* HfZn2 (space group Fd-3m), same cell size and shape as HfCo2: PBE D(E) averaged from about 0.2 eV below to about 0.2 eV above E_F 1.004 states/eV per atom
* BaAg2SnS4 (space group I222), [100]–[010] shear strain: +4.5%: PBE computed band-gap energy 0.48 eV [experiment: unstrained BaAg2SnS4 (orthorhombic, I222): band gap = 1.88 eV (single crystal)]
* Hg4SSe3 (space group Cm): Stillinger-Weber (force field) G_H 20.00 GPa, Young's modulus E in the Hill approximation 53.56 GPa, Poisson's ratio (Hill) 0.339, v_L (polycrystal) 3.176 km s⁻¹, transverse wave speed c_T in a polycrystalline solid 1.568 km s⁻¹, θ_D from elastic constants 174.0 K
* Mo3Mn3Pt2 (space group P-6m2), uniaxial strain ε = +2.4% along [1-100]: PET-MAD-S 1.6 (machine-learned potential) average volume per atom 13.9 Å³ per atom
* BiSbSeTe2, 2D sheet, uniaxial strain ε_xx = -1.5%, x ∥ shortest lattice vector: PBEsol conduction band minimum below the vacuum level 4.39 eV
* stannic oxide (space group P4_2/nmc): LDA D_calc 7.517 g/cc, mean NN distance 2.026 Å, a-axis lattice constant 3.537 Å, c-axis length 5.322 Å, average distance from the Sn site to its 4 nearest neighbors 2.026 Å [experiment: SnO2 (tetragonal, P42/mnm): density = 7 g/cm³]
* Rb2Ni3S4 (space group Fmmm), uniaxial strain ε = -0.75% along [010]: PET-OMat-S+D3(BJ) (machine-learned potential) strain energy per atom 0.188 meV atom⁻¹, uniaxial stress (tension positive) -0.392 GPa
* chalcopyrite copper aluminium diselenide: r2SCAN average volume per atom 21.6 Å³ per atom [experiment: volume = 21.54 Å³/atom (diffraction)]
* LuAl3O6 (space group R3): MACE-MPA-0 (machine-learned potential) elastic constant C44 98.55 GPa, Poisson's ratio (Hill) 0.276, v_L (polycrystal) 7.389 km s⁻¹, transverse wave speed c_T in a polycrystalline solid 4.109 km s⁻¹, θ_D from elastic constants 637.7 K
* PbFCl-type zirconium oxysulfide, uniaxial strain ε = +2% along [110]: r2SCAN average volume per atom 13.9 Å³ per atom [experiment: unstrained ZrOS (P213): volume = 15.40 Å³/atom (diffraction)]
* Cs2RbI3 (space group I4/mmm), +3% strain along [001], no Poisson relaxation: PBE (remark: without LO-TO splitting) highest-frequency Γ mode without LO–TO splitting 61 1/cm
* In2AsP (space group P-4m2), uniaxial strain ε = -2% along [001]: PBE average transverse strain 0.725 %
* Nb3WC2 (space group Cm), uniaxial strain ε = +0.5% along [001]: PBEsol D(E) averaged from about 0.2 eV below to about 0.2 eV above E_F 0.387 states/eV per atom, strain energy per atom 0.362 meV atom⁻¹, uniaxial stress (tension positive) 1.939 GPa
* elpasolite (dipotassium sodium hexafluoroaluminate), biaxially strained by +3% in the (110) plane: PBEsol static dielectric constant ε_0 8.6
* ZnN2 (space group I4/mmm): PBEsol average volume per atom 16.7 Å³ per atom
* Zr3Mg (space group Pm-3n): PBEsol ΔE_f 0.09 eV atom⁻¹
* Cu2GaAlSe4 (space group I-4), -1.5% uniaxial strain along [001]: PBE a-axis lattice constant 5.696 Å, c-axis length 11.05 Å, D_calc 5.000 g/cc, mean NN distance 2.436 Å, shortest Se–neighbor distance in the first coordination shell 2.431 Å, distance from Se to its farthest first-shell neighbor 2.465 Å
* Ti2S3Se (space group P3m1): PBE+D3(BJ) a-axis lattice constant 3.385 Å, c-axis length 11.60 Å, D_calc 3.907 g/cc, mean NN distance 2.430 Å, shortest S–neighbor distance in the first coordination shell 2.390 Å, distance from S to its farthest first-shell neighbor 2.420 Å
* Ti6TaVC4 (space group Cm), P = 6 GPa: LDA computed band-gap energy 0.00 eV
* EuPt3As (space group P4/nmm): PBE+U average volume per atom 19.6 Å³ per atom
* AgCuS (space group Cmcm), +2.4% uniaxial strain along [100]: PET-OMAD-S (machine-learned potential) average volume per atom 17.6 Å³ per atom [experiment: unstrained AgCuS (Cmcm): volume = 18.00 Å³/atom (diffraction)]
* InAlPAs (space group P3m1), biaxially strained by -1.6% in the (0001) plane: HSE06@PBE computed band-gap energy 1.28 eV
* InGaSe2 (space group P-6m2): GW (G₀W₀@PBE) computed minimum vertical band gap 1.129 eV
* NaGaSSe, 2D sheet: PBEsol mean NN distance 2.570 Å, vertical distance between the top and bottom atoms 5.845 Å, a-axis lattice constant 3.742 Å, average distance from the Na site to its 4 nearest neighbors 2.774 Å